Calculated properties

PET-OMat-S (machine-learned potential) predicts that SnSi4C5 (#160) has a modulus of rigidity (Hill average) of 151.5 GPa, a VRH Young's modulus of 354.4 GPa, a second-order elastic constant C11 of 394.0 GPa, a second-order elastic constant C12 of 74.97 GPa, a second-order elastic constant C13 of 51.40 GPa and a second-order elastic constant C33 of 467.1 GPa. GGA-PBE gives NbAsI (#187) a calculated band gap of 0.00 eV. r²SCAN+rVV10 gives SnGe7Si4 (P3m1) (+2% biaxial strain in the (0001) plane) a calculated band gap of 0.00 eV. GGA-PBEsol predicts that TiSnS4 (#7) (-1.2% biaxial strain parallel to (001)) has a unit cell dimension a of 5.866 Å, a length of lattice vector b of 6.230 Å, a c-axis lattice parameter of 6.199 Å, a crystallographic density Dx of 4.358 g/cm^3, an average nearest-neighbor distance ⟨dNN⟩ of 2.451 Å and a shortest Ti–X distance (X in the first shell) of 2.388 Å. GGA-PBE gives raspite (PbWO4) (P21/c) (-0.5% uniaxial strain along [100]) a longest W bond length in the first coordination shell of 2.255 Å and an average strain perpendicular to the loading direction of 0.152 %. GGA-PBE predicts that Ba2TiSnO6 (Fm-3m) (+2.25% biaxial strain in the (110) plane, other dimensions held) (remark: without LO-TO splitting) has a top zone-centre optical mode of 664 cm-1. GGA-PBE gives Pd3Ni3Zn2N2 (#99) a unit cell dimension a of 3.978 Å, a c-axis lattice parameter of 7.882 Å, a crystallographic density Dx of 8.707 g/cm^3 and an average nearest-neighbor distance ⟨dNN⟩ of 2.092 Å. vdW-DF gives Au3AgCuIn (#187) (external pressure of 2.5 GPa) an atomic volume of 18.7 Å^3/atom. In experiments on Fe0.5Ni0.5 (alloy, Fm-3m), the saturation moment per atom is 1.69 μB (experimental value quoted from Swartzendruber et al.). r²SCAN predicts that NiFe (#221) has a magnetization M of 1.92 μB/atom. GGA-PBE gives LiCo3C (#221) (remark: without LO-TO splitting) a top zone-centre optical mode of 642 cm-1. In experiments on Mo3Ge (Pm-3n), the density is 9.7 g/cm³ (cubic) and a = 4.932 Å (β-W type). r²SCAN predicts that A15 Mo3Ge has a crystallographic density Dx of 9.928 g/cm^3, an average nearest-neighbor distance ⟨dNN⟩ of 2.543 Å, a unit cell dimension a of 4.940 Å and a mean Mo-site bond distance (CN = 14) of 2.871 Å. GGA-PBEsol predicts that GaB2N2P (#156) (external pressure of 4 GPa) has a harmonic mean of the directional hole effective masses of 0.371 m_0.